DFT results

GGA-PBEsol gives NiPd<sub>5</sub>Si<sub>3</sub> (space group I-4m2) a ΔE<sub>f</sub> of -0.6 eV per atom.
GGA-PBEsol predicts that Pd<sub>3</sub>Ag<sub>2</sub>Sb (space group Cmmm) (remark: doubtful: it relaxed to a cell whose proportions differ from the given one's by over 8%) has a B<sub>0</sub> of 148 GPa.
r²SCAN predicts that BeCd3Zn6S10 (space group Pm) has an atomic volume of 21 Å3/atom.
r²SCAN predicts that Pb2SnHgTe4 (space group P2/m) has a ⟨d⟩ from the Te site to its 6 NNs of 3.193 Å.
GW (G0W0@r2SCAN) gives AuCl3 (space group P21/c) (+1.5% shear strain between [001] and [010]) a theoretical min. direct gap of 3.251 eV and a median energy of optical excitations of 7.796 eV.
GGA-PBEsol gives ordered MnS<sub>0.5</sub>Te<sub>0.5</sub> (space group I-42d) (remark: not the ground state) an atomic volume of 25 Å3/atom.
rev-vdW-DF2 predicts that a sheet of AlSe (isotropic in-plane strain of -1%) has an EA of 4.0 eV.
r²SCAN gives Ti<sub>4</sub>VIn<sub>3</sub> (space group I4/mmm) (uniaxially strained by +2% along [100]) a DOS near E<sub>F</sub> (about ±0.2 eV) of 0.567 states/eV per atom, an elastic strain energy of 2.191 meV per atom and a uniaxial normal stress (compression negative) of 2.011 GPa.
GGA-PBEsol predicts that Mg<sub>4</sub>La<sub>2</sub>AuAg (space group Amm2) ((010)-plane biaxial strain: +3.6%) has an atomic volume of 25 Å3/atom.
LDA predicts that ScTaS<sub>4</sub> (space group P2/m) has a lowest ω<sub>opt</sub>(Γ) (< 0 if imaginary) of -77.86 cm-1.
MGGAC predicts that O1-NiO<sub>2</sub> (uniaxially strained by -1.6% along [1-100]) (remark: doubtful) has an electron effective mass m* of 0.92 m0.
r²SCAN gives KRbMnF5 (space group Pmmm) an atomic volume of 18 Å3/atom.
PBEsol+DMFT predicts that ordered MnS<sub>0.25</sub>Se<sub>0.75</sub> (space group Amm2) (at the lattice parameters of Zn<sub>4</sub>SSe<sub>3</sub>) has a max. long-lived d moment (PM state) of 4.732 μ_B and a largest instantaneous d-electron local moment of 4.760 μ_B.
PET-OMat-S (machine-learned potential) predicts that FeCoPd<sub>6</sub> (space group P4/mmm) has a C<sub>44</sub> of 89.65 GPa, a Poisson's ratio (Voigt–Reuss–Hill average) of 0.308, a longitudinal sound velocity v<sub>l</sub> (polycrystalline) of 4.611 km s⁻¹, an isotropic aggregate V<sub>S</sub> of 2.429 km s⁻¹ and a Debye temperature (elastic) of 331.1 K.
r²SCAN predicts that ordered In<sub>0.6</sub>Ga<sub>0.4</sub>P<sub>0.4</sub>As<sub>0.6</sub> (space group Imm2) has a ΔE<sub>f</sub> of -0.4 eV per atom.
LDA predicts that SnSe<sub>2</sub> (space group R-3m) (remark: doubtful: it relaxed to a cell whose proportions differ from the given one's by over 8%) has an atomic volume of 25 Å3/atom. Experimentally, SnSe2 (P-3m1) has a volume of 25.74 Å³/atom (diffraction).
GW (G0W0@HSE06) predicts that Au<sub>2</sub>MgSiS<sub>3</sub>Se (space group Cm) has a theoretical min. direct gap of 2.664 eV and a median energy of optical excitations of 6.368 eV.
SevenNet-l3i5 (machine-learned potential) gives MnPtPd<sub>2</sub> (space group P4/mmm) an atomic volume of 15 Å3/atom.
SevenNet-l3i5 (machine-learned potential) predicts that ordered Na<sub>0.8</sub>Li<sub>0.2</sub>I (space group R-3m) ((11-20)-plane biaxial strain: +1%) has an atomic volume of 34 Å3/atom.
r2SCAN+rVV10 predicts that Ge<sub>3</sub>Bi<sub>2</sub>Te<sub>6</sub> (space group R3m) (at a pressure of 0.5 GPa) (remark: doubtful: the average over energy may be far from the value at the Fermi level itself, and can even change the other way) has a DOS near E<sub>F</sub> (about ±0.4 eV) of 0.258 states/eV per atom.
GGA-PBEsol gives Ge<sub>2</sub>Si<sub>7</sub>C (space group R3m) an atomic volume of 19 Å3/atom.
r²SCAN predicts that In<sub>8</sub>Sn<sub>3</sub> (space group C2/m) has a mass density of 7.223 g cm⁻³ and a mean NN distance of 3.238 Å.
vdW-DF2 gives InCo5S8 (space group C2/m) a DOS near E<sub>F</sub> (about ±0.4 eV) of 0.462 states/eV per atom.
r²SCAN gives ordered Sr<sub>0.5</sub>Ca<sub>0.5</sub>Co<sub>2</sub>As<sub>2</sub> (space group I422) a ΔE<sub>f</sub> of -0.3 eV per atom.
HSE06 gives Ag<sub>2</sub>Au<sub>6</sub>GeSb (space group C2) a theoretical bandgap energy of 0.0 eV.
LDA gives BaIr<sub>2</sub>B<sub>2</sub> (space group I4/mmm) a ΔE<sub>f</sub> of -0.6 eV per atom.
SCAN gives Na<sub>2</sub>GaH<sub>5</sub> (space group P4/mmm) an electron effective mass m* of 0.38 m0.
PBEsol+DMFT gives TiMnO<sub>4</sub> (space group P2<sub>1</sub>/c) ((001)-plane biaxial strain: -1%) a max. long-lived d moment (PM state) of 2.925 μ_B and a largest instantaneous d-electron local moment of 3.130 μ_B.
LDA (VWN) gives Ir<sub>3</sub>Si<sub>2</sub> (space group P-3m1) ((0001)-plane biaxial strain: -2%) a DOS near E<sub>F</sub> (about ±0.2 eV) of 0.210 states/eV per atom.
GGA-PBEsol predicts that ordered In<sub>0.25</sub>Al<sub>0.75</sub>P<sub>0.75</sub>Sb<sub>0.25</sub> (space group Pmm2) (uniaxially strained by +2% along [001]) has an atomic volume of 24 Å3/atom.
MS2 gives MnCN<sub>2</sub> (space group P6<sub>3</sub>/mmc) (at the lattice parameters of CoCN<sub>2</sub>) a total magnetic moment per atom of 0.3 μB per atom.
r2SCAN+rVV10 predicts that ordered Tl<sub>2</sub>S<sub>0.5</sub>Se<sub>0.5</sub> (space group C2/m) ((010)-plane biaxial strain: -2.4%) has a distance from sulfur to the furthest atom in its first coordination sphere of 2.955 Å.